Relaxed structures from a DFT study of O on N's site in Si3N4 (P31c)

They can include metastable forms and reference structures, such as a clean host or a free molecule. Learned potentials proposed many of the starting structures, and made any amorphous part.

A periodic cell (N47OSi36, charge -3), relaxed in DD-RSH-CAM:
84
Lattice="3.8763 -6.7139 5.6197 -7.7525 0 5.6197 -3.8763 -6.7139 -5.6197" pbc="T T T"
N -3.878 -6.74 -4.041
N -2.624 -8.837 -2.67
N -6.374 -6.71 -2.634
N -2.615 -4.682 -2.601
N -5.069 -9.33 -1.294
N -3.959 -6.756 -1.338
N -8.782 -6.41 -1.276
N -1.152 -2.669 -1.293
N -1.654 -11.124 -1.236
Si -5.513 -6.173 -1.222
N -5.606 -4.43 -1.246
Si -3.391 -8.47 -1.123
Si -2.489 -5.805 -1.112
O -2.175 -7.349 -0.177
Si -6.172 -9.615 -0.024
Si -7.96 -7.282 -0.012
Si -0.372 -7.219 -0.008
Si -5.232 -3.313 0.014
Si -2.304 -2.962 -0.009
Si -1.697 -9.791 0.154
N -6.311 -6.789 0.183
N -2.672 -4.639 0.199
N -5.561 -9.058 1.523
N -8.76 -6.996 1.5
N -4.995 -4.132 1.542
N -1.686 -2.358 1.52
Si 0.27 -11.735 1.649
N -1.224 -10.885 1.571
Si -2.358 -7.955 1.613
Si -10.297 -7.826 1.603
Si -5.437 -7.32 1.602
Si -3.525 -5.104 1.627
Si -1.623 -0.614 1.632
N -0.891 -6.979 1.673
N -3.816 -6.807 1.652
N -7.718 -4.414 2.357
N -3.893 -11.176 2.543
N 0.035 -4.451 2.577
Si -7.897 -6.088 2.728
Si -4.114 -12.864 2.807
Si -2.31 -10.514 2.845
Si -5.241 -10.149 2.835
Si -6.162 -3.83 2.788
Si -9.133 -3.496 2.783
Si -1.341 -3.452 2.838
N -6.267 -6.647 2.944
Si -0.158 -6.131 2.887
Si 1.613 -3.812 2.88
N -6.497 -11.345 3.012
N 1.475 -6.671 3.05
N -2.606 -4.649 3.018
N -6.522 -2.143 3.031
N -2.67 -8.853 3.144
N -8.52 -6.129 4.276
N -5.583 -4.411 4.339
N -5.115 -9.318 4.368
N -1.002 -6.398 4.403
Si -5.534 -6.161 4.446
Si -7.442 -1.726 4.437
Si -6.448 -12.303 4.467
Si -3.601 -8.434 4.5
N -3.887 -6.724 4.483
Si 2.281 -6.106 4.468
Si -2.557 -5.62 4.451
N -0.002 -8.988 5.339
N -7.907 -8.923 5.35
N -3.884 -2.26 5.328
Si -6.343 -9.567 5.626
Si -0.207 -7.296 5.637
Si -5.229 -3.296 5.627
N -6.593 -11.28 5.83
N -6.344 -6.798 5.807
N 1.437 -6.79 5.822
N -2.699 -4.588 5.825
N -6.485 -2.115 5.804
N -2.635 -8.853 5.876
N -5.639 -9.042 7.161
Si -5.549 -7.31 7.249
N -1.037 -7.024 7.156
N -5.039 -4.115 7.159
Si -2.567 -7.845 7.271
N -3.89 -6.738 7.265
Si -3.576 -5.035 7.256
N -3.856 -6.741 10.067

A periodic cell (N47OSi36, charge -4, net moment 1 μB), relaxed in DD-RSH-CAM:
84
Lattice="3.8763 -6.7139 5.6197 -7.7525 0 5.6197 -3.8763 -6.7139 -5.6197" pbc="T T T"
N -3.874 -6.744 -4.043
N -2.664 -8.835 -2.621
N -6.373 -6.702 -2.637
N -2.6 -4.676 -2.605
N -1.587 -11.162 -1.274
N -5.113 -9.351 -1.297
N -3.956 -6.714 -1.343
N -8.778 -6.411 -1.275
N -5.627 -4.408 -1.255
N -1.145 -2.672 -1.294
Si -5.503 -6.152 -1.227
Si -2.485 -5.808 -1.111
Si -3.448 -8.498 -0.951
O -2.143 -7.341 -0.202
Si -6.189 -9.621 -0.018
Si -7.961 -7.284 -0.005
Si -0.368 -7.222 -0.007
Si -5.236 -3.299 0.003
Si -2.301 -2.958 -0.01
Si -1.661 -9.802 0.123
N -6.315 -6.784 0.172
N -2.664 -4.628 0.2
N -5.631 -9.063 1.55
Si -2.436 -7.974 1.528
N -8.763 -7.006 1.51
N -4.993 -4.101 1.535
N -1.684 -2.355 1.518
N -1.21 -10.895 1.566
Si -10.305 -7.846 1.645
Si -5.417 -7.328 1.574
Si -3.527 -5.08 1.631
Si -1.618 -0.61 1.634
Si 0.278 -11.743 1.654
N -0.912 -6.992 1.664
N -3.826 -6.75 1.677
N -7.708 -4.416 2.345
N -3.896 -11.172 2.529
N 0.037 -4.462 2.592
Si -7.886 -6.094 2.729
Si -4.111 -12.858 2.807
Si -2.311 -10.492 2.82
Si -5.249 -10.149 2.834
Si -6.158 -3.828 2.784
Si -9.12 -3.498 2.78
Si -1.336 -3.453 2.842
N -6.257 -6.648 2.93
Si -0.172 -6.15 2.873
Si 1.605 -3.794 2.906
N -6.493 -11.359 3.015
N 1.461 -6.705 3.048
N -2.606 -4.642 3.019
N -6.519 -2.142 3.033
N -2.684 -8.842 3.128
N -8.498 -6.106 4.279
N -5.584 -4.41 4.336
N -5.098 -9.331 4.37
N -1.006 -6.397 4.403
Si -5.534 -6.163 4.435
Si 2.29 -6.127 4.448
Si -2.561 -5.616 4.447
Si -7.433 -1.735 4.447
Si -6.449 -12.311 4.469
Si -3.595 -8.431 4.487
N -3.887 -6.724 4.487
N 0.001 -8.98 5.33
N -7.862 -8.925 5.339
N -3.9 -2.26 5.327
Si -6.318 -9.577 5.625
Si -0.204 -7.29 5.634
Si -5.237 -3.3 5.635
N -6.578 -11.29 5.834
N -6.335 -6.79 5.807
N 1.442 -6.79 5.817
N -2.717 -4.595 5.83
N -6.491 -2.123 5.821
N -2.632 -8.838 5.873
N -5.616 -9.046 7.156
Si -5.549 -7.314 7.245
N -1.034 -7.024 7.157
N -5.048 -4.108 7.166
Si -2.567 -7.84 7.273
N -3.892 -6.737 7.274
Si -3.589 -5.031 7.265
N -3.848 -6.759 10.069

A periodic cell (N47OSi36, charge -5), relaxed in DD-RSH-CAM with forces of up to 0.12 eV/Å left:
84
Lattice="3.8763 -6.7139 5.6197 -7.7525 0 5.6197 -3.8763 -6.7139 -5.6197" pbc="T T T"
N -3.866 -6.742 -4.047
N -6.371 -6.683 -2.657
N -2.655 -8.833 -2.631
N -2.602 -4.668 -2.604
N -1.589 -11.153 -1.276
N -5.139 -9.353 -1.261
N -3.963 -6.674 -1.337
N -8.772 -6.42 -1.276
N -5.644 -4.386 -1.26
N -1.141 -2.672 -1.303
Si -5.508 -6.129 -1.242
Si -2.477 -5.813 -1.115
Si -3.601 -8.457 -0.692
O -2.152 -7.304 -0.179
Si -6.229 -9.652 0.002
Si -7.939 -7.298 -0.007
Si -0.371 -7.225 -0.01
Si -5.233 -3.285 -0.005
Si -2.29 -2.947 -0.013
Si -1.687 -9.787 0.125
N -6.296 -6.799 0.136
N -2.64 -4.609 0.201
Si -5.227 -7.437 1.411
Si -2.472 -7.93 1.528
N -8.751 -7.011 1.493
N -4.977 -4.061 1.532
N -1.679 -2.341 1.521
N -1.216 -10.889 1.571
N -5.75 -9.123 1.592
Si -1.608 -0.599 1.627
Si 0.275 -11.742 1.661
Si -10.293 -7.86 1.657
N -0.888 -6.995 1.667
Si -3.502 -5.014 1.654
N -3.762 -6.648 1.788
N -7.7 -4.434 2.339
N -3.912 -11.168 2.53
N 0.043 -4.454 2.601
Si -7.826 -6.138 2.706
Si -4.114 -12.854 2.803
Si -2.328 -10.476 2.812
Si -5.286 -10.168 2.845
Si -6.154 -3.839 2.778
Si -9.111 -3.512 2.773
N -6.196 -6.679 2.859
Si -0.162 -6.14 2.868
Si 1.604 -3.76 2.91
Si -1.306 -3.424 2.865
N -6.502 -11.398 3.024
N 1.469 -6.703 3.041
N -2.588 -4.59 3.043
N -6.522 -2.149 3.026
N -2.707 -8.834 3.126
N -8.484 -6.135 4.252
N -5.587 -4.426 4.326
N -5.108 -9.347 4.381
N -1.004 -6.391 4.397
Si -5.533 -6.195 4.38
Si 2.292 -6.115 4.438
Si -2.566 -5.618 4.437
Si -7.431 -1.739 4.441
Si -6.446 -12.329 4.481
Si -3.609 -8.436 4.49
N -3.882 -6.733 4.504
N 0.008 -8.97 5.319
N -7.88 -8.931 5.343
N -3.921 -2.277 5.311
Si -6.334 -9.58 5.627
Si -0.201 -7.282 5.627
Si -5.255 -3.315 5.63
N -6.585 -11.295 5.836
N -6.328 -6.81 5.782
N 1.446 -6.784 5.807
N -2.735 -4.624 5.832
N -6.5 -2.129 5.811
N -2.632 -8.835 5.87
N -5.619 -9.055 7.154
Si -5.554 -7.32 7.231
N -1.034 -7.025 7.152
N -5.057 -4.124 7.162
Si -2.568 -7.844 7.27
N -3.897 -6.752 7.279
Si -3.604 -5.046 7.269
N -3.851 -6.765 10.071
